DFT results

[DFT (PBEsol)] Heusler Mn2VAl in Fm-3m: total magnetic moment per atom = 0.49 μ_B/atom [experiment: saturation moment per atom = 0.475 μB (4.2 K, magnetisation)]